{"compound": "Ba3O5H4", "space_group": "P-3m1", "method": "DFT-HSE06", "calculated energy gap [eV]": 4.5}
{"compound": "TiK2S3", "space_group": "Cmcm", "method": "DFT-r2SCAN", "calculated energy gap [eV]": 1.4}
{"compound": "SrZn2Ge2", "space_group": "I4/mmm", "expt.": "band gap 0 eV (metallic, no gap)", "method": "DFT-r2SCAN", "calculated energy gap [eV]": 0.0}
{"compound": "CdP4", "space_group": "P21/c", "expt.": "band gap 1.15 eV (monoclinic, polycrystal, thermal gap from electrical measurements, resistivity and Hall constant)", "method": "DFT-HSE06", "calculated energy gap [eV]": 1.0}
{"compound": "LaPbKCl6", "space_group": "P-6", "method": "DFT-HSE06", "calculated energy gap [eV]": 5.2}
{"compound": "Sn17In2", "space_group": "P1", "method": "DFT-HSE06", "calculated energy gap [eV]": 0.9}
{"compound": "Sn3ZnCa2", "space_group": "P63/mmc", "method": "DFT-r2SCAN", "calculated energy gap [eV]": 0.0}
{"compound": "MgBa2F6", "space_group": "P-3m1", "method": "DFT-HSE06", "calculated energy gap [eV]": 9.6}
{"compound": "ordered Sn0.5Si0.5O2", "space_group": "I41/a", "method": "DFT-r2SCAN", "calculated energy gap [eV]": 2.9}
{"compound": "NaKTe", "space_group": "Pnma", "method": "DFT-HSE06", "calculated energy gap [eV]": 2.9}
{"compound": "AgSr2PI2", "space_group": "P63/mmc", "method": "DFT-HSE06", "calculated energy gap [eV]": 1.7}
{"compound": "RbWOCl5", "space_group": "P1", "method": "DFT-HSE06", "calculated energy gap [eV]": 2.4}
{"compound": "Sn3O4", "space_group": "C2/m", "expt.": "Sn3O4 (phase not stated): optical gap 2.73 eV (microwave-hydrothermal flower-like microspheres)", "method": "DFT-HSE06", "calculated energy gap [eV]": 1.9}
{"compound": "MoDyO4", "space_group": "I41/a", "method": "DFT-r2SCAN", "remark": "4f levels left out", "calculated energy gap [eV]": 0.2}
{"compound": "CsCl-type RuSi", "space_group": "Pm-3m", "expt.": "RuSi (P213): band gap 0.26 eV (electrical transport)", "method": "DFT-r2SCAN", "calculated energy gap [eV]": 0.0}
{"compound": "Ni7Ca4Ge6", "space_group": "Im-3m", "method": "DFT-r2SCAN", "calculated energy gap [eV]": 0.0}
{"compound": "Tl2K2RbCl5", "space_group": "Immm", "method": "DFT-HSE06", "calculated energy gap [eV]": 4.3}
{"compound": "AlTi2B2", "space_group": "R-3m", "method": "r2SCAN+rVV10", "calculated energy gap [eV]": 0.0}
{"compound": "Pt3CdO6", "space_group": "Cmmm", "method": "DFT-HSE06", "calculated energy gap [eV]": 1.2}
{"compound": "NaAlSeS", "space_group": "Pna21", "method": "r2SCAN+rVV10", "calculated energy gap [eV]": 3.7}
{"compound": "BaBr2", "space_group": "Pbcm", "method": "DFT-HSE06", "calculated energy gap [eV]": 5.2}
{"compound": "Sn3Se2Br2", "space_group": "C2/m", "method": "r2SCAN+rVV10", "calculated energy gap [eV]": 0.8}
{"compound": "scheelite HfGeO4", "method": "DFT-HSE06", "calculated energy gap [eV]": 6.2}
{"compound": "SnF2", "space_group": "Fdd2", "method": "DD-r2SCANH with spin-orbit coupling", "calculated energy gap [eV]": 6.1}